DFT results

InGaAl8As10 (space group Cm, no. 8), +2% (100) biaxial strain / PBE / CBM effective mass 0.08 mₑ
CoNi3Ge2Si2 (space group Pmm2, no. 25) / PET-OMat-S (machine-learned potential) (remark: doubtful) / volume 12.3 Å³/atom
wurtzite AlAs (space group P63mc) / GW (G0W0@PBE) / calculated Eg 2.39 eV; vs experiment: AlAs (sphalerite, F-43m): band gap 2.23 eV (298 K)
Au4HfS4 (space group I-42m) / r2SCAN (remark: doubtful: it includes the strain energy of another functional's geometry) / formation enthalpy -0.35 eV/atom
CdSiN2 (space group R3m, no. 160) / PET-OMat-S (machine-learned potential) (remark: without LO-TO splitting) / highest-frequency Γ mode without LO–TO splitting 1039 cm^-1
NaCu2 (space group Fd-3m) / PBEsol / Poisson's ratio νH in the Hill approximation 0.272 / vL (polycrystal) 4.694 km/s / polycrystalline transverse sound velocity 2.626 km/s / Debye temperature (elastic) 352.8 K
KLaHfBiO6 (space group F-43m, no. 216) / PBEsol / cell length a 8.397 angstrom / ρ 7.421 g/cm³ / mean NN distance 2.231 angstrom
C (space group Fd-3m), +2% biaxial strain in the (110) plane / AIREBO (force field) / volume 5.9 Å³/atom; vs experiment: unstrained C (Fd-3m): volume 5.67 Å³/atom (323 K, diffraction)
YSc2N3 (space group P-3m1, no. 164) / PET-MAD-S 1.6 (machine-learned potential) / formation enthalpy -2.10 eV/atom
SiO2 (space group P212121), +1.5% biaxial strain in the (100) plane / non-SCC DFTB (tight binding) / energy relative to the unstrained structure 1.332 meV/atom / average in-plane stress (tensile positive) 1.053 GPa
ScZnAlO4 (space group R3m, no. 160) / AM05 / harmonic mean of the directional hole effective masses 1.086 mₑ
MgSnS2 (space group P4/nmm, no. 129), under 4 GPa / r2SCAN+rVV10 / harmonic mean of the directional hole effective masses 0.774 mₑ
reidite (zirconium silicate) (space group I41/a, no. 88), (001) biaxial strain, ε∥ = +1%, ε⊥ = 0 / HSE06@PBE / calculated Eg 6.20 eV; vs experiment: unstrained ZrSiO4 (phase not stated): band gap 6.5 eV
51R-SiC (space group R3m), -1% biaxial strain in the (0001) plane / PBEsol / ε⊥ (normal to the (0001) plane) 0.219 %
Mg2BiNbN4 (space group I-4m2, no. 119) / SCAN / calculated Eg 0.00 eV
Co2Pt5NiSi8 (space group Cm, no. 8) / MACE-MPA-0 (machine-learned potential) / formation enthalpy -0.64 eV/atom
GeSi5 (space group I-4m2, no. 119), -0.5% (110) biaxial strain / PET-MAD-S 1.6 (machine-learned potential) (remark: without LO-TO splitting) / highest-frequency Γ mode without LO–TO splitting 501 cm^-1
HfZr3O8 (space group P-4m2), +1.5% biaxial strain in the (001) plane, other dimensions held / PBEsol / energy relative to the unstrained structure 8.537 meV/atom / average in-plane stress (tensile positive) 8.550 GPa
PZT 50/50 (space group P4/mmm, no. 123), at 5 GPa, starting from the P4/mmm structure / MACE-MPA-0 (machine-learned potential) / volume 13.3 Å³/atom
tetragonal tungsten disilicide (space group I4/mmm, no. 139) / PBE / mean density of states in a window of roughly ±0.2 eV centred on EF 0.095 states/eV per atom
manganese sulfide (space group Cmc21, no. 36) / r2SCAN / Voigt–Reuss–Hill shear modulus 17.48 GPa / E_VRH 47.82 GPa / largest single-site spin moment (m_max) 4.140 μB / Poisson's ratio νH in the Hill approximation 0.368 / vL (polycrystal) 4.974 km/s / polycrystalline transverse sound velocity 2.276 km/s; vs experiment: MnS (α, Fm-3m): ordered moment 5 μB (for Mn, 4.2 K)
copper(II) chloride (space group P-3m1, no. 164) / PBE+D3(BJ) / formation enthalpy -0.50 eV/atom; vs experiment: CuCl2 (C2/m): formation enthalpy -220.1 kJ/mol (298 K)
NbTi3Si4 (space group Pmmm, no. 47), +1.5% (100) biaxial strain / r2SCAN / mean density of states in a window of roughly ±0.2 eV centred on EF 0.565 states/eV per atom
Sr2TiTaO6 (space group P4/mmm, no. 123) / PBE / volume 12.9 Å³/atom